Computed values

Our DFT code (r²SCAN) run on silicon in germanium (001) strained by −1.3% and exposed to antimony at Δμ = −0.04 eV finished: surface free energy = 0.273 J/m², chemical potential at which the surface clears = -0.814 eV, mean surface stress τ = 0.0710 N/m, separation from the nearest phase boundary = 0.77 eV, segregation energy ΔE_seg = 0.0568 eV
r2SCAN run on Bi2ClF5 (Immm) finished: volume per atom = 16 Å³/atom
r²SCAN, with faces that PET-OMat relaxed and DFT didn't run on tetragonal NbGeSb (P4/nmm) finished: E_f of a 5 nm particle (ML-relaxed slabs, no DFT relaxation) = -0.202 eV per atom
VASP (PBE, initial state) run on H3C–Si–Si–CH3 dimers at +2% strain finished: ΔE_B(Si 2p) of the right atom = 0.03 eV
r2SCAN run on orthorhombic Cu4RhLa (Cmmm) finished: heat of formation = -0.3 eV per atom
r²SCAN+rVV10 run on MAB phase AlMo2B2 finished: heat of formation = -0.5 eV per atom
r2SCAN run on cubic Os2PaBa (Fm-3m) finished: calculated VBM–CBM gap = 0.0 eV
r2SCAN run on tetragonal Al2RaGe2 (P4/nmm), (100) face finished: γ_surf = 0.5 J/m²
r2SCAN run on Sc2TiO5 (C2/m) finished: heat of formation = -3.6 eV per atom
r²SCAN+rVV10 run on SbPO4 (P21/m) finished: stabilisation energy of the self-trapped hole relative to the delocalised hole = 0.50 eV, self-trapped hole level depth = 1.85 eV
PBE run on IrPdCuSn (F-43m) finished: calculated VBM–CBM gap = 0.0 eV
r2SCAN run on trigonal Sn2Zr2C (P-3m1) finished: mass per unit volume = 7.11 g cm⁻³, energy above the convex hull of competing phases = 224 meV per atom, cohesive energy = 5.58 eV per atom, DOS at the Fermi level = 0.88 per eV per atom
r²SCAN+rVV10 run on orthorhombic LaInO3 (Pnma) finished: volume per atom = 14 Å³/atom; vs experimental value: volume = 13.97 Å³/atom (295 K, diffraction)
HSE06 run on BaLaI5 (P21/m) finished: calculated VBM–CBM gap = 3.1 eV
r²SCAN+rVV10 run on trigonal Cd2SCl2 (P-3m1) finished: net magnetization = 0.0 μB per atom
HSE06 run on Na2ZrTeO6 (P21/c) finished: calculated VBM–CBM gap = 4.6 eV
r2SCAN run on rhombohedral Zn4Cu7S8 (R3m) finished: mass per unit volume = 4.98 g cm⁻³, energy above the convex hull of competing phases = 33 meV per atom, cohesive energy = 3.51 eV per atom, DOS at the Fermi level = 0.21 per eV per atom
r²SCAN+rVV10 run on LiAg2I3 (Imm2) finished: mass per unit volume = 4.97 g cm⁻³, energy above the convex hull of competing phases = 17 meV per atom, cohesive energy = 2.67 eV per atom
vdW-DF3-opt2 run on rhombohedral BiNaCl6 (R-3) finished: mass per unit volume = 3.45 g cm⁻³, energy above the convex hull of competing phases = 144 meV per atom
r2SCAN run on tetragonal Ni2DyB2 (I4/mmm) (remark: 4f moments left out; the magnetic order is undecided) finished: net magnetization = 0.1 μB per atom
r²SCAN+rVV10 run on orthorhombic AlGe14VO32 (Cmmm) finished: volume per atom = 9 Å³/atom
PBEsol run on Al solute in Cu under −0.9 GPa at T = 600 °C (remark: positive pressure is hydrostatic tension) finished: energy barrier for exchange = 0.618 eV, solute relaxation volume = 2.55 Å³
VASP (PBEsol with hybrid band edges) run on GaSb with 10^20.4 beryllium dopant atoms per cubic centimetre, synthesized at 700 °C with the anion share set to 0.8 (remark: in holes, at the solubility limit) finished: common logarithm of the doping limit per cubic centimetre = 20.04
PBE run on Zr2Fe (I4/mcm), (101) surface, no spin finished: γ_surf = 1.8 J/m²
r2SCAN run on cubic Al4EuLa (F-43m) (remark: the magnetic order is undecided) finished: net magnetization = 1.2 μB per atom
r²SCAN+rVV10 run on trigonal NiZnF6 (P-31c) finished: volume per atom = 12 Å³/atom
r2SCAN run on Pt5InP (P4/mmm) finished: mass per unit volume = 16.88 g cm⁻³, energy above the convex hull of competing phases = -26 meV per atom, cohesive energy = 5.39 eV per atom, DOS at the Fermi level = 0.18 per eV per atom
r2SCAN run on tetragonal V2YLuO8 (I-4m2) finished: calculated minimum direct band gap = 3.33 eV
r²SCANh run on rock salt MnO (Fm-3m) finished: calculated VBM–CBM gap = 2.7 eV; vs experimental value: band gap = 3.6 eV (manganosite)
r2SCAN run on tetragonal LaCa4O5 (I4/mmm) finished: heat of formation = -3.1 eV per atom
r²SCAN+rVV10 run on tetragonal SnZn2S4 (I-42m), (101) face finished: γ_surf = 0.5 J/m²
r2SCAN run on orthorhombic CdNi2Mg2Gd2 (Cmmm), interstitial hydrogen atom (H_{i}) finished: binding energy (BE) of one additional H atom = 0.41 eV, volume occupied by a single inserted H atom = 2.9 Å³, change in total magnetization of the cell upon insertion of one H atom = 0.10 Bohr magnetons